Calculated properties

PBEsol run on Ru₂Rh (space group Cmcm), uniaxially strained by -2.4% along [100] finished: D(E) averaged from about 0.2 eV below to about 0.2 eV above E_F = 0.844 states/eV per atom, strain energy E_s = 13.09 meV per atom, uniaxial stress σ (positive in tension) = -13.30 GPa
PBE run on K2BrI (space group P4/mmm) finished: lowest optical phonon frequency at Γ (imaginary shown as negative) = 26.58 cm-1, average high-frequency dielectric constant = 3.026
PBE run on Y₂TaSbO₈ (space group Cm) finished: heat of formation = -2.72 eV per atom
rev-vdW-DF2 run on InFePI (space group P4mm) finished: mean atomic volume = 24.9 Å3/atom
r²SCAN run on PbSnTe₂ (space group Pmm2) finished: lowest optical phonon frequency at Γ (imaginary shown as negative) = -38.36 cm-1
MACE-MPA-0 (machine-learned potential) run on Ge₃SSe₂ (space group P-3m1) finished: elastic constant C44 = 53.02 GPa, Poisson's ratio from the Hill-averaged bulk and shear moduli = 0.281, longitudinal sound velocity v_l (polycrystalline) = 4.568 km/s, transverse wave speed c_T in a polycrystalline solid = 2.520 km/s, elastic-constant Debye temperature T_D = 299.1 K
PBEsol run on KZn2BO3Cl2 (space group R32), -1.6% biaxial strain in the (0001) plane finished: strain energy E_s = 3.823 meV per atom, mean biaxial stress (tension positive) = -1.753 GPa
EAM (force field) run on L12 PtAu₃ finished: mean atomic volume = 17.2 Å3/atom
r²SCAN run on B2 TiRu, under an applied pressure of 2 GPa finished: mean atomic volume = 14.3 Å3/atom [experiment: TiRu (Pm-3m) at ambient pressure: volume 14.47 Å³/atom (diffraction)]
PBE+U run on CuTaO₃ (space group Cmcm) finished: effective mass of electrons = 0.99 m₀
mBJ run on NaY₂FeO₆ (space group R-3), uniaxially strained by +3% along [0001] (remark: doubtful) finished: hole effective mass m_h* harmonically averaged over directions = 1.291 m₀
PET-OMat-S (machine-learned potential) run on MnFePd₂ (space group I-4m2) (remark: not the ground state) finished: elastic constant C44 = 66.63 GPa, Poisson's ratio from the Hill-averaged bulk and shear moduli = 0.335
PBEsol run on PdPtSeTe (space group Pmm2), with the lattice vectors of PdPtSTe finished: D(E) averaged from about 0.2 eV below to about 0.2 eV above E_F = 0.150 states/eV per atom, ⟨v_F⟩ = 3.866 10⁵ m/s
WC run on GaP (space group R-3m), +1% biaxial strain in the (11-20) plane (remark: doubtful) finished: effective mass of electrons = 0.25 m₀ [experiment: GaP (F-43m): electron mass 0.25 m_e (n-type, cyclotron mass, B along [100], pulsed-field cyclotron resonance)]
MACE-MPA-0 (machine-learned potential) run on SnGeSi₂O₈ (space group Pm) finished: lowest optical phonon frequency at Γ (imaginary shown as negative) = 152.3 cm-1
LDA run on RhAl₇ (space group Pmmm) finished: D(E) averaged from about 0.2 eV below to about 0.2 eV above E_F = 0.322 states/eV per atom
PBE run on Cr₂AlNbSe₆ (space group R3), (0001)-plane biaxial strain: -0.75% finished: magnetic moment = 0.41 μ_B/atom
TPSS run on Mg₂Y (space group P6₃/mmc) finished: D(E) averaged from about 0.2 eV below to about 0.2 eV above E_F = 0.955 states/eV per atom
HSE06 run on Cd₄SSe₂Te (space group P3m1), (0001) plane strained biaxially by +2%, remaining dimensions unchanged finished: calculated band-gap energy = 0.67 eV
r2SCAN+rVV10 run on V₂HfSi (space group Fm-3m) (remark: doubtful) finished: D(E) averaged from about 0.2 eV below to about 0.2 eV above E_F = 0.844 states/eV per atom, ⟨v_F⟩ = 2.061 10⁵ m/s
PBE run on zinc-blende ZnS (space group F-43m) finished: total-energy difference E − E_R3m = -1.26 meV per atom
rVV10 run on SnPS₃ (space group Pc) finished: heat of formation = -0.50 eV per atom
PW91 run on Ti₃Mo₃C₄Si₂ (space group P3m1), (0001) plane strained biaxially by +1.6%, remaining dimensions unchanged finished: D(E) averaged from about 0.4 eV below to about 0.4 eV above E_F = 0.513 states/eV per atom
MS2 run on Cr₂WMoN₄ (space group P3m1), (0001)-plane biaxial strain: +0.8% finished: D(E) averaged from about 0.4 eV below to about 0.4 eV above E_F = 0.606 states/eV per atom